[SG4] hexagonal FrScSe₂ (P6₃/mmc): lowest Γ-point phonon frequency excluding acoustic modes (imaginary reported as negative) = 36.40 cm-1, one-third of the trace of the high-frequency dielectric tensor = 7.289, long-wavelength index of refraction (isotropic average) = 2.700, linear birefringence (e-ray index minus o-ray index) = -0.216
[SevenNet-l3i5 (machine-learned potential)] cubic HfAuZn₂ (F-43m): mean atomic volume = 17.0 A^3/atom
[HSE06] LaZnSi (P63/mmc) (remark: without LO-TO splitting): ω_max(Γ) = 327 cm-1
[r2SCAN] TlHF2 (R-3m), +1% uniaxial strain along [0001]: a = 4.259 Å, cell parameter along the c axis = 14.83 Å, D_calc = 5.203 g/cm^3, average nearest-neighbor distance = 1.553 Å, shortest Tl–X distance (X in the first shell) = 2.798 Å, longest Tl bond length in the first coordination shell = 2.798 Å
[HSE12] trigonal CV₂ (P-3m1): mean atomic volume = 10.4 A^3/atom; vs experiment: CV2 (Pbcn): volume = 10.99 Å³/atom (diffraction)
[PBEsol] Mg2CdZnSe4 (P3m1): direction-averaged hole mass m_h (harmonic mean) = 0.388 m_0, isotropic shear modulus μ (Hill approximation) = 16.16 GPa, isotropic Young's modulus in the Voigt–Reuss–Hill (VRH) scheme = 43.90 GPa, C11 = 73.98 GPa, C12 = 42.07 GPa
[r2SCAN+SOC] La2Ag3Al (Cm): N(E) within ~0.2 eV of E_F = 0.697 states/eV per atom
[PBEsol] trigonal Cd₂MgS₂Te (P3m1) (remark: without LO-TO splitting): ω_max(Γ) = 297 cm-1